First-principles data

Q: What does TPSS give for the zinc-blende AlP(110) surface (space group #216) (9.6 Å film) (remark: doubtful: it includes the strain energy of another functional's geometry)?
A: The surface energy is 0.93 J m-2.

Q: What does PBEsol give for V_Ge× in BaIn2SiGe (space group #107) (25-atom cell)?
A: The average outward relaxation of the first-neighbor shell around the defect is -0.124 angstrom and the maximum displacement of a host atom from its unrelaxed position is 0.184 angstrom.

Q: What does r2SCAN give for Si4CGe3 (space group #160)?
A: The cell parameter a is 3.753 angstrom and the c is 36.81 angstrom.

Task: estimate the PBEsol+D3(BJ) result for the chalcopyrite CaGeN2(110) surface (3.8 Å film).
Answer: CBM depth below vacuum 2.74 eV

Q: What does HSE06@PBE give for tin oxide (SnO2) (space group #154)?
A: The calculated minimum vertical band gap is 3.482 eV.
In the lab, SnO2 (P42/mnm) shows a band gap of 3.3 eV (powder, diffuse-reflectance absorption edge).

Task: estimate the PBE result for a (001)-oriented surface of magnesium tantalum oxide (MgTa2O6) (space group #136) (13.8 Å film) (remark: doubtful: it includes the strain energy of another functional's geometry).
Answer: surface energy 1.99 J m-2

Task: estimate the PBE result for Cd4S3Se (space group Amm2).
Answer: average volume per atom 26.9 Å3/atom

Task: estimate the PBEsol result for Ge substituting for P (site 2 of 3) in Ga4AlP5 (space group I-4m2) (10% Ge).
Answer: cell parameter a 3.834 angstrom, c 27.83 angstrom, mean dopant–neighbour distance over the 4 closest atoms 2.440 angstrom and volume change per atom 1.395 %

Q: What does LDA give for the SnGe2SeTe2(11-20) surface (space group #156) (8.3 Å film)?
A: The surface energy is 0.42 J m-2.

Q: What does PET-OMat-S (machine-learned potential) give for Sc_Ti in AlB2-type TiB2 (space group #191) (1 in 8)?
A: The energy of substitution is 0.65 eV.

Task: estimate the PBE result for C substituting for N in rock-salt HfN (space group Fm-3m) (1 in 16).
Answer: cell parameter a 4.555 angstrom, mean dopant–neighbour distance over the 6 closest atoms 2.256 angstrom and volume change per atom 0.446 %

Task: estimate the TPSS result for the (100) surface of orthorhombic MgSiN2 (space group Pna21) (13.2 Å film).
Answer: CBM depth below vacuum 2.36 eV